## periclase (magnesium oxide)
PET-OMAD-S+D3(BJ) (machine-learned potential) results
volume: 9.1 Å³/atom
measured: volume = 9.28 Å³/atom (77 K, diffraction)